First-principles data

r2SCAN+U run on NiO (Fm-3m) finished: shear modulus = 108 GPa, Young's modulus = 277 GPa; vs experimental value: shear modulus = 90.8 GPa (at 298 K, from the elastic constants), Young's modulus = 231.9 GPa (single crystal, 298 K)
r2SCAN+rVV10 run on Ba11Cd6Sb12 (C2/m) finished: bulk elastic modulus = 35 GPa
r2SCAN+D4 run on rock-salt YBi (Fm-3m) finished: shear modulus = 37 GPa, Young's modulus = 92 GPa
DFT-HSE06 run on Mg2NF (I41/amd) finished: calculated energy band gap = 3.6 eV